Simulation summary

PET-OMat-S (machine-learned potential) gives Mo2Si3C5 in R3m (+2% biaxial strain parallel to (0001)) a volume of 11.7 Å3/atom. OFR2 gives BaCu2GeSe4 in I222 a volume of 25.0 Å3/atom. HSE06+D3(BJ) predicts that YLu2F3Br6 in C2/m (+1% uniaxial strain along [001]) has a volume of 27.0 Å3/atom. r2SCAN+rVV10 gives MgMnCo2 in P4/mmm a volume of 12.4 Å3/atom. GGA-PBEsol gives ordered Cd0.875Hg0.125S in P3m1 a volume of 24.8 Å3/atom. rVV10 predicts that TiSn3S3Se5 in P3m1 (+0.8% uniaxial strain along [1-100]) has a volume of 24.9 Å3/atom. GGA-PBEsol predicts that VWMoRu in F-43m has a volume of 14.4 Å3/atom. PET-OMat-S (machine-learned potential) gives ZnPt2In in Pmm2 a volume of 16.5 Å3/atom. r²SCAN predicts that Rb2HfF6 in Fm-3m has a volume of 18.6 Å3/atom. As measured, Rb2HfF6 (P-3m1) has a volume of 17.43 Å³/atom (diffraction). SevenNet-l3i5 (machine-learned potential) predicts that InGa3N3As in P3m1 has a volume of 15.2 Å3/atom. HSE gives CsLiMgS2 in C2/m a volume of 25.2 Å3/atom. PET-MAD-S 1.6 (machine-learned potential) predicts that Sc4Zn3Ga in R-3m has a volume of 18.6 Å3/atom. HSE gives AlB2-type TaB2 (uniaxial [11-20] strain of -1%) a volume of 9.0 Å3/atom. In the lab, unstrained TaB2 (P6/mmm) shows a volume of 8.81 Å³/atom (diffraction). r²SCAN gives Pt3Cu in P4/mmm a volume of 14.4 Å3/atom. r²SCAN gives VCrRu2 in P4/mmm a volume of 13.4 Å3/atom. GGA-PBEsol predicts that defect chalcopyrite ZnGa2Se4 has a volume of 23.5 Å3/atom. r²SCAN gives Heusler YPd2Sn (at 10 gigapascals) a volume of 17.9 Å3/atom. In experiments on YPd2Sn (Fm-3m) at ambient pressure, the volume is 18.96 Å³/atom (diffraction). DFT-LDA gives TiGeO4 in Cmmm a volume of 9.7 Å3/atom. r²SCAN predicts that CdGeN2 in I-42d has a volume of 13.0 Å3/atom. GGA-PBEsol predicts that AgNi2Sn in P4/mmm has a volume of 14.2 Å3/atom. PBE0 gives HgSnAs2 in I-42d a volume of 28.4 Å3/atom. GGA-PBEsol predicts that double perovskite Ba2ScTaO6 in Fm-3m has a volume of 13.7 Å3/atom. WC predicts that ordered CaSe0.25Te0.75 in Cmmm has a volume of 29.8 Å3/atom. optB86b-vdW gives HfTaTi2N4 in Pmm2 a volume of 10.3 Å3/atom. GGA-PBEsol gives CaNb2O5 in Pmmn a volume of 13.5 Å3/atom. r2SCAN+D3(BJ) predicts that SnSe2 in Fd-3m has a volume of 26.5 Å3/atom. In experiments on SnSe2 (P-3m1), the volume is 25.64 Å³/atom (diffraction). rMS-RPBEl predicts that MgCN2 in Pnma (at 3 gigapascals) has a volume of 10.6 Å3/atom. DFT-LDA gives Cd4SSe2Te in R3m (+1% biaxial strain in the (10-10) plane) a volume of 28.4 Å3/atom. CHGNet 0.3.0 (machine-learned potential) predicts that CsInBr2 in R-3m has a volume of 43.7 Å3/atom. HSE gives AgSb3 in R-3m a volume of 26.1 Å3/atom. r²SCAN gives Ba4MgSn in P4/mmm a volume of 49.2 Å3/atom. GGA-PBEsol gives TaZrWMo in P4mm a volume of 17.2 Å3/atom.